Simulation summary

Q: What does DFT (PBEsol) give for Au3Ag3Sn2 (space group P4mm) (at 10 GPa)?
A: The average volume per atom is 17.3 Å³/atom.

Q: What does DFT (LDA) give for InBN2 (space group P-6m2)?
A: The average volume per atom is 11.1 Å³/atom.

Task: estimate the DFT (r2SCAN) result for InNaO (space group P4222).
Answer: average volume per atom 21.2 Å³/atom

Task: estimate the DFT (r2SCAN) result for Pt₂Ge (space group Pnma).
Answer: average volume per atom 15.7 Å³/atom

Task: estimate the PET-MAD-S 1.6+D3(BJ) (machine-learned potential) result for 24R-silicon carbide (-0.5% biaxial strain in the (0001) plane).
Answer: average volume per atom 10.1 Å³/atom
As measured, unstrained SiC (24-layer polytype, R3m) has a volume of 10.37 Å³/atom (diffraction).

Q: What does DFT (PBE) give for Ge₃Si (space group P3̄m1)?
A: The average volume per atom is 23.0 Å³/atom.

Task: estimate the DFT (PBEsol) result for CaF2-type nickel disilicide.
Answer: average volume per atom 13.0 Å³/atom
Measurements on it find a volume of 13.17 Å³/atom (diffraction).

Q: What does DFT (PBE) give for scandium tantalate (ScTaO₄) (space group Pmn2₁)?
A: The average volume per atom is 19.6 Å³/atom.

Q: What does DFT (r2SCAN) give for EuGe2-type calcium disilicide (space group P3̄m1)?
A: The average volume per atom is 21.5 Å³/atom.
As measured, it has a volume of 22.25 Å³/atom (diffraction).

Q: What does CHGNet 0.3.0+D3(BJ) (machine-learned potential) give for Mg3Zn5O8 (space group Imm2) (+0.75% biaxial strain in the (010) plane)?
A: The average volume per atom is 12.6 Å³/atom.

Q: What does DFT (PBE) give for SnSiO₄ (space group Cmmm) (-1% uniaxial strain along [001])?
A: The average volume per atom is 10.2 Å³/atom.

Q: What does DFT (PBE) give for LaV₁₂B₆ (space group R3̄m)?
A: The average volume per atom is 12.3 Å³/atom.

Task: estimate the DFT (PBE) result for In5S5Cl (space group P21/m) (+1.5% biaxial strain in the (001) plane).
Answer: average volume per atom 25.5 Å³/atom
When unstrained In5S5Cl (P21/m) is measured, the volume is 23.65 Å³/atom (diffraction).

Task: estimate the MACE-MPA-0 (machine-learned potential) result for Co₄SiGe₃ (space group R3).
Answer: average volume per atom 12.0 Å³/atom

Task: estimate the DFT (PBE) result for CaMg2As2 (space group P-3m1) (+0.8% biaxial strain in the (0001) plane).
Answer: average volume per atom 24.0 Å³/atom
Experimentally, unstrained CaMg2As2 (P-3m1) has a volume of 23.26 Å³/atom (diffraction).

Q: What does DFT (PBEsol) give for YP₂ (space group P6/mmm)?
A: The average volume per atom is 18.1 Å³/atom.

Q: What does EAM (force field) give for TiW4 (space group C2/m)?
A: The average volume per atom is 16.2 Å³/atom.

Q: What does PBE+U give for Li₃BiCo₂O₆ (space group C2/m)?
A: The average volume per atom is 10.3 Å³/atom.

Task: estimate the SevenNet-l3i5 (machine-learned potential) result for rutile NbO2 (space group P42/mnm).
Answer: average volume per atom 12.2 Å³/atom
In experiments on NbO2 (I41/a), the volume is 11.59 Å³/atom (diffraction).

Q: What does r²SCAN+SOC give for CsCu₂Br₃ (space group Cmcm)?
A: The average volume per atom is 29.4 Å³/atom.
Measurements on it find a volume of 29.52 Å³/atom (diffraction).

Q: What does vdW-DF2 give for Mo2Pt3Pd (space group Pmm2) (-1% biaxial strain in the (001) plane)?
A: The average volume per atom is 16.5 Å³/atom.

Task: estimate the Vashishta (force field) result for low cristobalite (silicon dioxide) (+2% uniaxial strain along [110]).
Answer: average volume per atom 13.7 Å³/atom
In experiments on unstrained SiO2 (P41212), the volume is 14.35 Å³/atom (diffraction).

Task: estimate the DFT (PBEsol) result for In₂Ga₂P₃As (space group R3m) (+1% uniaxial strain along [0001]).
Answer: average volume per atom 23.5 Å³/atom

Q: What does DFT (PBEsol) give for GaAl₃N₄ (space group P4̄m2) (at 20 GPa)?
A: The average volume per atom is 9.8 Å³/atom.